Calculated properties

Compound; Space group; Case; expt.; Functional; Remark; Result
delafossite silver nickel oxide; R-3m; substitutional Ge on the Ni site (Ge_Ni), dopant: Ge, 25%; -; PBE; -; "lattice constant a 2.986 Å; lattice constant c 18.61 Å; mean distance from the doped site to its 6 nearest neighbours 1.938 Å; change in volume per atom 2.303 %"
elemental ruthenium(1 1 1) slab; Fm-3m; 6.5 Å thick film; -; PBEsol; -; density of states within about 0.2 eV of the Fermi level 0.946 states/eV per atom
NiTiSi2(1 0 0) slab; Pmn21; 5.7 Å thick film; -; PBE; -; density of states within about 0.2 eV of the Fermi level 0.724 states/eV per atom
MnVO4; Cmcm; -; -; PBEsol; -; magnetic moment 0.36 μB/atom
manganese(II) pyrovanadate; C2/m; -; "band gap 1.75 eV (beta, monoclinic thortveitite-like, powder, UV-vis diffuse reflectance); Mn2V2O7 (alpha, triclinic, P-1): ordered moment 5.19 μB (single crystal, for Mn, 4 K, single-crystal neutron diffraction refinement)"; HSE06; -; "calculated widest gap near the Fermi level 0.955 eV; calculated gap between filled and empty levels 0.955 eV; largest spin moment on one atom 3.971 μB"
Mn2CsP2; I4/mmm; neutral Mn monovacancy (V_Mn), 25-atom supercell; -; PBEsol; -; "mean outward shift of the defect site's first shell of neighbours -0.133 Å; largest shift of a host atom 0.186 Å"
WC-type VN; P-6m2; (11-20) surface, 6.8 Å film; -; PBEsol; -; density of states within about 0.2 eV of the Fermi level 0.668 states/eV per atom
BiSbSe3; -; sheet; -; HSE06@PBE; -; ionization potential 5.94 eV
ordered In0.75Al0.25P(11-20) slab; P3m1; 8.1 Å thick film; -; PBEsol; -; electron affinity 3.77 eV
PbCa2F6; P-3m1; (10-10) surface, 10.3 Å film; -; r2SCAN+rVV10+SOC; doubtful: it includes the strain energy of another functional's geometry; surface energy 0.79 J/m2
InSc2Y2N5(1 0 0) slab; C2/m; 9.5 Å thick film; -; LDA; -; work function 3.67 eV
BiSbTe3; R3m; nanosheet, layer number N = 1; -; CHGNet 0.3.0+D3(BJ) (machine-learned potential); -; cleavage energy 0.38 J/m2